| Formula | Symmetry | Functional | Result | observed |
|---|---|---|---|---|
| Nb3C2S | P63/mmc | r²SCAN | plasma frequency ω_p 4.60 eV; Fermi velocity v_F (rms) 5.28 ×10⁵ m/s; λ × ρ_0 13.3 ×10⁻¹⁶ Ω m² | - |
| orthorhombic Zr2ScSb | No. 63 | r²SCAN | plasma frequency ω_p 2.62 eV; Fermi velocity v_F (rms) 2.61 ×10⁵ m/s; λ × ρ_0 20.5 ×10⁻¹⁶ Ω m²; minimum plasma frequency 2.21 eV; ω_p,max 2.91 eV; resistivity scaling figure of merit ρλ for the best axis 16.7 ×10⁻¹⁶ Ω m² | - |
| cubic PtNiV6 | No. 200 | r²SCAN | plasma frequency ω_p 2.45 eV; Fermi velocity v_F (rms) 1.70 ×10⁵ m/s; λ × ρ_0 16.3 ×10⁻¹⁶ Ω m² | - |
| orthorhombic AgCu2Sc6 | No. 71 | r²SCAN | plasma frequency ω_p 1.69 eV; Fermi velocity v_F (rms) 1.48 ×10⁵ m/s; λ × ρ_0 27.8 ×10⁻¹⁶ Ω m²; minimum plasma frequency 1.49 eV; ω_p,max 1.92 eV; resistivity scaling figure of merit ρλ for the best axis 22.1 ×10⁻¹⁶ Ω m² | - |
| Mg3RhIn3 | C2/m | r²SCAN | plasma frequency ω_p 4.46 eV; Fermi velocity v_F (rms) 7.08 ×10⁵ m/s; λ × ρ_0 19.4 ×10⁻¹⁶ Ω m²; minimum plasma frequency 3.55 eV; ω_p,max 5.13 eV; resistivity scaling figure of merit ρλ for the best axis 15.2 ×10⁻¹⁶ Ω m² | - |
| cubic Cu3Pd3B | No. 227 | r²SCAN | plasma frequency ω_p 3.84 eV; Fermi velocity v_F (rms) 5.41 ×10⁵ m/s; λ × ρ_0 18.6 ×10⁻¹⁶ Ω m² | - |
| hexagonal Zn4ScSr | No. 191 | r²SCAN | plasma frequency ω_p 3.99 eV; Fermi velocity v_F (rms) 5.35 ×10⁵ m/s; λ × ρ_0 17.9 ×10⁻¹⁶ Ω m²; minimum plasma frequency 2.52 eV; ω_p,max 4.55 eV; resistivity scaling figure of merit ρλ for the best axis 14.4 ×10⁻¹⁶ Ω m² | - |
| BaLaMg6 | Amm2 | r²SCAN | plasma frequency ω_p 2.54 eV; Fermi velocity v_F (rms) 2.62 ×10⁵ m/s; λ × ρ_0 22.3 ×10⁻¹⁶ Ω m²; minimum plasma frequency 2.16 eV; ω_p,max 2.81 eV; resistivity scaling figure of merit ρλ for the best axis 19.4 ×10⁻¹⁶ Ω m² | - |
| rhombohedral Ga4RuNi2La | No. 166 | r²SCAN | plasma frequency ω_p 3.99 eV; Fermi velocity v_F (rms) 4.60 ×10⁵ m/s; λ × ρ_0 15.1 ×10⁻¹⁶ Ω m²; minimum plasma frequency 2.40 eV; ω_p,max 4.59 eV; resistivity scaling figure of merit ρλ for the best axis 11.6 ×10⁻¹⁶ Ω m² | - |
| monoclinic Pd8VMg2 | No. 12 | r²SCAN | plasma frequency ω_p 2.54 eV; Fermi velocity v_F (rms) 2.60 ×10⁵ m/s; λ × ρ_0 23.0 ×10⁻¹⁶ Ω m²; minimum plasma frequency 2.30 eV; ω_p,max 2.81 eV; resistivity scaling figure of merit ρλ for the best axis 19.0 ×10⁻¹⁶ Ω m² | - |
| Ag6Ga2Sn | C2/c | r²SCAN | plasma frequency ω_p 5.07 eV; Fermi velocity v_F (rms) 8.17 ×10⁵ m/s; λ × ρ_0 16.7 ×10⁻¹⁶ Ω m²; minimum plasma frequency 4.36 eV; ω_p,max 5.76 eV; resistivity scaling figure of merit ρλ for the best axis 13.9 ×10⁻¹⁶ Ω m² | - |
| ScCoAs | Pnma | r²SCAN | plasma frequency ω_p 1.12 eV; Fermi velocity v_F (rms) 1.99 ×10⁵ m/s; λ × ρ_0 90.4 ×10⁻¹⁶ Ω m²; minimum plasma frequency 0.83 eV; ω_p,max 1.30 eV; resistivity scaling figure of merit ρλ for the best axis 71.2 ×10⁻¹⁶ Ω m² | - |
| trigonal Ta2TiSe2S4 | No. 156 | r²SCAN+rVV10 | plasma frequency ω_p 1.65 eV; Fermi velocity v_F (rms) 2.51 ×10⁵ m/s; λ × ρ_0 53.6 ×10⁻¹⁶ Ω m²; minimum plasma frequency 0.30 eV; ω_p,max 2.00 eV; resistivity scaling figure of merit ρλ for the best axis 36.6 ×10⁻¹⁶ Ω m² | - |
| rhombohedral Ce3Na3GeS8 | No. 166 | r²SCAN+rVV10 | plasma frequency ω_p 0.28 eV; Fermi velocity v_F (rms) 0.24 ×10⁵ m/s; λ × ρ_0 223 ×10⁻¹⁶ Ω m²; minimum plasma frequency 0.10 eV; ω_p,max 0.33 eV; resistivity scaling figure of merit ρλ for the best axis 154 ×10⁻¹⁶ Ω m² | - |
| Sc3TiCo4 | P4/mmm | r²SCAN | plasma frequency ω_p 4.24 eV; Fermi velocity v_F (rms) 5.34 ×10⁵ m/s; λ × ρ_0 15.4 ×10⁻¹⁶ Ω m²; minimum plasma frequency 4.10 eV; ω_p,max 4.31 eV; resistivity scaling figure of merit ρλ for the best axis 14.9 ×10⁻¹⁶ Ω m² | - |
| orthorhombic GaPd5Sc6 | No. 65 | r²SCAN | plasma frequency ω_p 4.83 eV; Fermi velocity v_F (rms) 5.05 ×10⁵ m/s; λ × ρ_0 11.3 ×10⁻¹⁶ Ω m²; minimum plasma frequency 4.51 eV; ω_p,max 5.09 eV; resistivity scaling figure of merit ρλ for the best axis 9.97 ×10⁻¹⁶ Ω m² | - |
| orthorhombic Co5Cr | No. 38 | r²SCAN | plasma frequency ω_p 4.68 eV; Fermi velocity v_F (rms) 3.26 ×10⁵ m/s; λ × ρ_0 7.77 ×10⁻¹⁶ Ω m²; minimum plasma frequency 3.42 eV; ω_p,max 5.31 eV; resistivity scaling figure of merit ρλ for the best axis 6.17 ×10⁻¹⁶ Ω m² | - |
| Al | Fm-3m | r²SCAN | plasma frequency ω_p 12.32 eV; Fermi velocity v_F (rms) 15.7 ×10⁵ m/s; λ × ρ_0 5.35 ×10⁻¹⁶ Ω m² | plasma energy 12.5 eV (298 K, intraband Drude strength, optical), product of resistivity and mean free path 7.6 10⁻¹⁶ Ω m² (single crystal, by Fuchs' model, residual resistivity against thickness) |
| Mo6PtGe | Pm-3 | r²SCAN | plasma frequency ω_p 3.48 eV; Fermi velocity v_F (rms) 3.74 ×10⁵ m/s; λ × ρ_0 17.3 ×10⁻¹⁶ Ω m² | - |
| Rb3Ce2PaS6 | C2/m | r²SCAN+rVV10 | plasma frequency ω_p 0.81 eV; Fermi velocity v_F (rms) 1.15 ×10⁵ m/s; λ × ρ_0 105 ×10⁻¹⁶ Ω m²; minimum plasma frequency 0.70 eV; ω_p,max 0.91 eV; resistivity scaling figure of merit ρλ for the best axis 84.1 ×10⁻¹⁶ Ω m² | - |
| tetragonal BiPd12Y3 | No. 123 | r²SCAN | plasma frequency ω_p 3.12 eV; Fermi velocity v_F (rms) 4.74 ×10⁵ m/s; λ × ρ_0 26.5 ×10⁻¹⁶ Ω m²; minimum plasma frequency 2.70 eV; ω_p,max 3.32 eV; resistivity scaling figure of merit ρλ for the best axis 24.4 ×10⁻¹⁶ Ω m² | - |
| rhombohedral Y8P3NS3 | No. 166 | r²SCAN | plasma frequency ω_p 2.99 eV; Fermi velocity v_F (rms) 3.74 ×10⁵ m/s; λ × ρ_0 23.9 ×10⁻¹⁶ Ω m²; minimum plasma frequency 2.89 eV; ω_p,max 3.17 eV; resistivity scaling figure of merit ρλ for the best axis 22.8 ×10⁻¹⁶ Ω m² | - |
| monoclinic Ga2In5Mg12 | No. 12 | r²SCAN | plasma frequency ω_p 4.77 eV; Fermi velocity v_F (rms) 7.59 ×10⁵ m/s; λ × ρ_0 17.8 ×10⁻¹⁶ Ω m²; minimum plasma frequency 4.29 eV; ω_p,max 5.46 eV; resistivity scaling figure of merit ρλ for the best axis 14.5 ×10⁻¹⁶ Ω m² | - |
| tetragonal Zn9Co2Ca | No. 141 | r²SCAN | plasma frequency ω_p 2.69 eV; Fermi velocity v_F (rms) 3.19 ×10⁵ m/s; λ × ρ_0 23.8 ×10⁻¹⁶ Ω m²; minimum plasma frequency 2.41 eV; ω_p,max 2.82 eV; resistivity scaling figure of merit ρλ for the best axis 21.7 ×10⁻¹⁶ Ω m² | - |